Computed values

r2SCAN gives YTiB4 [Immm] (on the lattice of YZrB4) a resistivity ρ at 300 K of 17.2 uOhm cm. PBEsol gives ordered Ti0.75Hf0.25Zn [P4/mmm] a bulk modulus of 127 GPa. r2SCAN predicts that BaAgZn2 [Fm-3m] (on the lattice of BaMgZn2) has an average nearest-neighbor distance of 3.220 Å and a mean distance between the silver site and the 8 closest atoms of 3.220 Å. SevenNet-0 (machine-learned potential) gives IrNiGeSi [Pmc2_1] (remark: doubtful: it relaxed to a cell whose proportions differ from the given one's by over 8%) a volume per atom of 13.8 A^3/atom. PBEsol gives Sc2TiZn [P4/mmm] (remark: without LO-TO splitting) a highest-frequency Γ mode without LO–TO splitting of 229 cm-1. vdW-DF-cx gives AgBa2ReO6 [Fm-3m] an electron effective mass of 3.64 m_0. TPSSh gives scandium(III) sulfide [R-3c] a theoretical bandgap energy of 2.33 eV. In experiments on Sc2S3 (Fddd), the band gap is 2.8 eV. MS-B86bl predicts that hexagonal zirconium monophosphide has a volume per atom of 18.7 A^3/atom. Measurements on ZrP (Fm-3m) find a volume of 18.30 Å³/atom (diffraction). vdW-DF-cx gives LiYCl4 [C2/m] (+2% uniaxial strain along [010]) an E_strained − E_unstrained of 1.458 meV per atom and a σ_uniaxial (tensile > 0) of 0.950 GPa. HSE06 predicts that Cr4Pd [Fmmm] has an electronic DOS in a window of about ±0.4 eV centered on the Fermi energy of 0.655 states/eV per atom. LDA predicts that HfSn3Zr4O2 [Fmmm] has an electronic DOS in a window of about ±0.2 eV centered on the Fermi energy of 0.535 states/eV per atom. HSE06 gives HfPdNiCu [Pmmm] (remark: doubtful: it includes the strain energy of another functional's geometry) a formation enthalpy of -0.37 eV/atom. PBEsol predicts that NaCa2AsO [P4/mmm] (remark: doubtful) has a low-frequency dielectric constant of 25.1. r2SCAN+rVV10 predicts that BaZrN2 [I-42d] (remark: doubtful: it includes the strain energy of another functional's geometry) has a relative total energy (P4/nmm phase taken as zero) of 92.22 meV per atom. PBEsol gives Hg2Zn2Se3Te [Cm] a volume per atom of 26.8 A^3/atom. PET-MAD-S 1.6 (machine-learned potential) predicts that BaGaAlSe4 [P4/nbm] has a C44 of 17.06 GPa, an ω_max(Γ) of the simulation cell of 403.0 cm-1, a νH of 0.254, a polycrystalline longitudinal sound velocity of 3.435 km/s, a transverse sound velocity vt of the polycrystalline aggregate of 1.972 km/s and a Debye temperature from elastic constants of 211.6 K. PBEsol predicts that Ni3In2Se2 [R-3m] (at 8 GPa) has a lowest zone-center optical phonon frequency (negative if imaginary) of 91.23 cm-1. GW (G₀W₀@HSE06) predicts that PbTi2O5 [Pmmn] (on the lattice of CaTi2O5) has a theoretical direct band gap of 4.496 eV. PET-MAD-S 1.6 (machine-learned potential) gives SrHgSn [P6_3mc] (+2% uniaxial strain along [0001], other dimensions held) a lowest zone-center optical phonon frequency (negative if imaginary) of 47.06 cm-1. HSE06 predicts that boron nitride [P-6m2] has a theoretical bandgap energy of 5.64 eV. When BN (P-6m2) is measured, the optical gap is 6.04 eV (deep-UV cryogenic micro-photoluminescence of the exciton). HSE06+D3 gives AgH4MoNO4 [I-4] (remark: without LO-TO splitting) a highest-frequency Γ mode without LO–TO splitting of 3331 cm-1. LDA predicts that Hf2SnS3Se3 [R3] has a formation enthalpy of -1.09 eV/atom. PBEsol gives Y3Co2Ga [P4/mmm] a Debye temperature from elastic constants of 296.9 K. r2SCAN predicts that LaRh2PdB [P4/mmm] has an a-axis lattice constant of 4.274 Å, a c lattice constant of 4.314 Å, a crystal density of 9.731 g/cm3, an average nearest-neighbor distance of 2.318 Å and an average distance from Pd to its 2 nearest neighbors of 2.157 Å. PBEsol gives Ru2Ir [P6_3/mmc] a ρλ along the c-axis of 4.886 10⁻¹⁶ Ω m². HSE06 gives MoTiAl2 [P4/mmm] (remark: doubtful: the cell is unstable against strain in DFT) a C11 of 150.6 GPa, a C12 of 223.3 GPa, a C13 of 97.87 GPa, a C33 of 271.0 GPa and a C44 of 117.2 GPa. r2SCAN predicts that Na2MgZrS4 [P2/m] has a volume per atom of 20.1 A^3/atom. LDA predicts that ordered Ge0.125Si0.875 [P3m1] (-0.5% biaxial strain in the (10-10) plane) (remark: doubtful: the gap is so narrow that the bands may be crossed or inverted) has a theoretical direct band gap of 0.748 eV. HSE06 gives AuAg3 [I4/mmm] (-3% biaxial strain in the (001) plane, other dimensions held) a lowest zone-center optical phonon frequency (negative if imaginary) of 100.8 cm-1. r2SCAN predicts that K2TaSCl5 [I4mm] (remark: without LO-TO splitting) has a highest-frequency Γ mode without LO–TO splitting of 476 cm-1. r2SCAN predicts that CdZnSi2Sb3P [P1] has a volume per atom of 26.4 A^3/atom. HSE06 predicts that CuV2O6 [P-1] (-1% uniaxial strain along [001]) has a maximum distance from V to its first-shell neighbors of 1.967 Å and an average transverse strain of 0.148 %.